1. tetradymite-type Sb$_{2}$SeTe$_{2}$ (space group R-3m), arsenic replacing selenium (As$_\text{Se}$), sublattice concentration 1/13: MACE-MPA-0+D3(BJ) (machine-learned potential) energy of substitution 0.94 eV
2. orthorhombic ScTi$_{2}$N$_{3}$ (010) surface (space group Immm), 8.6 Å thin film: DFT-LDA vacuum work function 3.04 eV
3. orthorhombic LaNiGe$_{2}$ (110) surface (space group Pnma), 9.0 Å thin film: vdW-DF3-opt2 N(E) within ~0.2 eV of E$_{F}$ 0.560 states/eV per atom
4. hexagonal MgB$_{2}$, bismuth replacing magnesium (Bi$_\text{Mg}$), doped with 12.5% bismuth: HSEsol N(E) within ~0.4 eV of E$_{F}$ 0.171 states/eV per atom
5. rhombohedral Pd$_{3}$AuSb$_{8}$ (0001) surface (space group R-3), 3.8 Å thin film: r²SCAN average nearest-neighbor distance ⟨d$_{NN}$⟩ 2.792 Å, separation of the film's two opposite outermost atomic planes 1.797 Å, shortest interatomic distance 2.771 Å
6. CsLiCu2Br4 (space group I222), (100) surface, 9.8 Å film: HSE average nearest-neighbor distance ⟨d$_{NN}$⟩ 2.456 Å, separation of the film's two opposite outermost atomic planes 10.27 Å, shortest interatomic distance 2.228 Å
7. rhombohedral La$_{2}$FePdO$_{6}$ (11-20) surface (space group R-3), 8.5 Å thin film: HSE (remark: not the ground state) electron affinity (EA) 5.06 eV
8. HfZrAsP (space group R3m), (11-20) surface, 3.7 Å film: r²SCAN average nearest-neighbor distance ⟨d$_{NN}$⟩ 2.499 Å, separation of the film's two opposite outermost atomic planes 2.620 Å, shortest interatomic distance 2.452 Å
9. NbCoSi (space group Pnma): HSE formation energy per atom -0.62 eV per atom
10. β-MoGe$_{2}$, zinc replacing germanium (Zn$_\text{Ge}$), sublattice concentration 1/18: OFR2 (remark: doubtful: it includes the strain energy of another functional's geometry) energy of substitution 0.39 eV
11. K$_{2}$NiO$_{2}$, (110)-oriented film, thickness of about 11 Å, with substitution of the outermost Ni by Mn: r²SCAN computed bandgap 0.57 eV
12. PdSiSe3 (space group C2/m): r²SCAN+rVV10 mass per unit volume 5.153 g/cm^3, average nearest-neighbor distance ⟨d$_{NN}$⟩ 2.322 Å, lattice parameter a 14.62 Å, unit-cell parameter b 3.582 Å, length of lattice vector c 9.490 Å, β (conventional cell) 105.6 deg
13. cubic MgPtAs (110) surface (space group F-43m), 8.6 Å thin film: HSE computed bandgap 0.00 eV
14. SrNiGa3 (space group I4mm), (100) surface, 6.4 Å film: HSE (remark: doubtful: it includes the strain energy of another functional's geometry) γ$_{surf}$ 0.97 J m-2
15. trigonal Zr$_{2}$VCN$_{2}$ (space group P3m1), iron replacing vanadium (Fe$_\text{V}$), sublattice concentration 1/4: r²SCAN (remark: doubtful: it includes the strain energy of another functional's geometry) energy of substitution 1.94 eV
16. SeO2 (space group P212121), In substituting for Se, 1 in 8: HSE06+D3 lattice parameter a 4.295 Å, unit-cell parameter b 5.433 Å, length of lattice vector c 7.820 Å, average distance from the dopant site to its 3 nearest neighbors 2.122 Å, relative change in mean atomic volume -0.376 %
17. tetragonal Co$_{2}$Ni$_{3}$Cu$_{2}$ (100) surface (space group I4mm), 6.1 Å thin film: PET-OMat-S (machine-learned potential) γ$_{surf}$ 2.26 J m-2
18. TiNiAg (space group I4mm), (110) surface, 11.2 Å film: DFT-LDA (remark: doubtful: it includes the strain energy of another functional's geometry) γ$_{surf}$ 2.09 J m-2
19. monoclinic SiC (space group Cm): non-SCC DFTB (tight binding) (remark: doubtful: it relaxed to a cell whose proportions differ from the given one's by over 8%) V/N 12.1 Å³ per atom [lab value: SiC (R3m): volume = 10.35 Å³/atom (diffraction)]
20. NiRe2O8 (space group P-3m1), neutral Re vacancy, 33-atom cell: r²SCAN+rVV10 computed max. energy gap near E$_{F}$ 1.282 eV, computed ε(lowest unoccupied) − ε(highest occupied) 1.282 eV
21. cubic Cu$_{7}$Zn (space group Fm-3m), neutral antisite zinc on the copper sublattice (Zn$_\text{Cu}$) (next to 10 Cu and 2 Zn), 32-atom supercell, Cu-rich conditions: r²SCAN defect formation enthalpy ΔH$_{f}$ 0.13 eV
22. triclinic Mg$_{2}$Hg$_{3}$Zn$_{2}$Te$_{7}$ (space group P1), gallium replacing zinc (Ga$_\text{Zn}$) (site 1 of 2), sublattice concentration 1/4: r²SCAN+D3(BJ)-ATM computed max. energy gap near E$_{F}$ 0.672 eV, computed ε(lowest unoccupied) − ε(highest occupied) 0.000 eV
23. Ir4Pt2AlCo5 (space group I4/mmm): GGA-PBEsol (remark: doubtful) V/N 12.7 Å³ per atom
24. TiPt2Al (space group P4/mmm), neutral Ti vacancy, under -1% of biaxial strain in the (001) plane, 48-atom cell: GGA-PBEsol N(E) within ~0.4 eV of E$_{F}$ 0.631 states/eV per atom
25. tetragonal ZrNi$_{2}$In$_{5}$ (space group I4/mmm): mBEEF N(E) within ~0.2 eV of E$_{F}$ 0.365 states/eV per atom
26. hexagonal SrCu$_{2}$Al$_{3}$ (space group P6/mmm): SCAN (remark: doubtful) N(E) within ~0.4 eV of E$_{F}$ 0.325 states/eV per atom
27. Hf2RhNiCu2Al2 (space group P-4m2), neutral Ni vacancy, 32-atom cell: r²SCAN mean radial shift ⟨Δr⟩ of the defect's first neighbours (negative if inward) -0.019 Å, maximum atomic displacement in the host lattice 0.088 Å
28. YHOSe (space group P21/m), (100) surface, 10.3 Å film: HSE separation of the film's two opposite outermost atomic planes 8.805 Å, shortest interatomic distance 0.967 Å
29. Gd$_{2}$O$_{3}$, (11-20)-oriented film, thickness of about 7 Å, with substitution of the outermost Gd by Ga: r²SCAN total magnetic moment per atom 1.40 μ_B/atom
30. monoclinic HfPtSi (010) surface (space group P2$_{1}$/m), 7.8 Å thin film: PET-OMat-S (machine-learned potential) γ$_{surf}$ 2.10 J m-2
31. Cu2PdCo4Pt (space group P4/mmm): HSE computed bandgap 0.00 eV
32. CoNi2Cu2 (space group P-3m1): EAM (force field) wavenumber of the lowest-lying optical phonon at the Brillouin zone centre (negative if imaginary) 68.66 1/cm